Simulation summary

Calculations on MoNb5N6 in P-62m with GGA-PBEsol yield a lowest optical-branch frequency at the BZ center (negative for an imaginary mode) of 187.4 cm⁻¹, an ab-plane electron-phonon resistivity at 300 K of 14.44 uOhm cm, a c-axis ρe-ph at 300 K of 23.60 uOhm cm, an electron-phonon coupling constant λ of 0.179 and a conduction-electron mean free path at 300 K of 15.10 nm. With SevenNet-l3i5 (machine-learned potential), we obtain for Gd₃RbNa₂S₆ in No. 12 a lowest optical-branch frequency at the BZ center (negative for an imaginary mode) of 67.81 cm⁻¹. With MACE-MPA-0 (machine-learned potential), we obtain for V2TiSiC4 in P3m1 a lowest optical-branch frequency at the BZ center (negative for an imaginary mode) of 94.94 cm⁻¹. Calculations on CsVCl₆ in No. 148 with PET-OMAD-S (machine-learned potential) yield a lowest optical-branch frequency at the BZ center (negative for an imaginary mode) of 48.56 cm⁻¹. With SevenNet-0 (machine-learned potential), we obtain for ZrAuLi in No. 107 (remark: doubtful: it relaxed to a cell whose proportions differ from the given one's by over 8%) a lowest optical-branch frequency at the BZ center (negative for an imaginary mode) of 104.8 cm⁻¹. Calculations on ordered Sn₀.₂₅Si₀.₇₅ in No. 115 (at 0.5 GPa) with r²SCAN yield a lowest optical-branch frequency at the BZ center (negative for an imaginary mode) of 106.7 cm⁻¹. With r²SCAN, we obtain for Sr2CuO4 in I4/mmm a lowest optical-branch frequency at the BZ center (negative for an imaginary mode) of 125.9 cm⁻¹. Calculations on ordered Ga₀.₈Al₀.₂As in No. 82 with PET-OMAD-S (machine-learned potential) yield a lowest optical-branch frequency at the BZ center (negative for an imaginary mode) of 83.07 cm⁻¹, an average lattice thermal conductivity at 300 K of 23.77 W/(m K), an in-plane (⊥ c) lattice thermal conductivity at 300 K of 24.13 W/(m K), a phonon thermal conductivity along the c-axis at 300 K of 23.05 W/(m K) and an isotopically pure lattice thermal conductivity κ_pure at 300 K, averaged over x, y and z of 24.03 W/(m K). With GGA-PBEsol, we obtain for WC-type NbN (+3% shear strain between [11-20] and [1-100]) a lowest optical-branch frequency at the BZ center (negative for an imaginary mode) of 522.5 cm⁻¹. Calculations on Ca₂FeCo₃Si₂P₂ in No. 5 (+2.4% biaxial strain in the (001) plane) with GGA-PBEsol yield a lowest optical-branch frequency at the BZ center (negative for an imaginary mode) of 160.3 cm⁻¹. Calculations on Cs2AgBiCl6 double perovskite in Fm-3m (-2.4% biaxial strain in the (001) plane) with r2SCAN+D3(BJ)-ATM yield a lowest optical-branch frequency at the BZ center (negative for an imaginary mode) of -37.38 cm⁻¹, an average high-frequency dielectric constant of 3.924, a long-wavelength refractive index n∞ averaged over polarisation directions of 1.981 and a birefringence (ne − no) of -0.054. With BEEF-vdW, we obtain for Sn2Se3S in Fmm2 a lowest optical-branch frequency at the BZ center (negative for an imaginary mode) of -63.23 cm⁻¹. With GGA-PBEsol, we obtain for TaV₂ in No. 63 a lowest optical-branch frequency at the BZ center (negative for an imaginary mode) of 99.04 cm⁻¹. With PET-OMAD-S (machine-learned potential), we obtain for MgHfIrAl in No. 216 a lowest optical-branch frequency at the BZ center (negative for an imaginary mode) of 128.0 cm⁻¹. Calculations on hexagonal CrSi₂ (at 5 GPa) with GGA-PBEsol yield a lowest optical-branch frequency at the BZ center (negative for an imaginary mode) of 208.0 cm⁻¹, an average lattice thermal conductivity at 300 K of 28.79 W/(m K), an in-plane (⊥ c) lattice thermal conductivity at 300 K of 26.26 W/(m K), a phonon thermal conductivity along the c-axis at 300 K of 33.87 W/(m K) and an isotopically pure lattice thermal conductivity κ_pure at 300 K, averaged over x, y and z of 30.57 W/(m K). When CrSi2 (P6222) at ambient pressure is measured, the thermal conductivity is 10.6 W/(m K) (293 K), the thermal conductivity is 10.5 W/(m K) (single crystal, in the basal plane, 300 K, less the electrons' part) and the thermal conductivity is 14.5 W/(m K) (single crystal, along c, 300 K, less the electrons' part). Calculations on YPd₂Ge₂ in No. 139 (+1% uniaxial strain along [100], other dimensions held) with PET-OMat-S (machine-learned potential) yield a lowest optical-branch frequency at the BZ center (negative for an imaginary mode) of 77.33 cm⁻¹.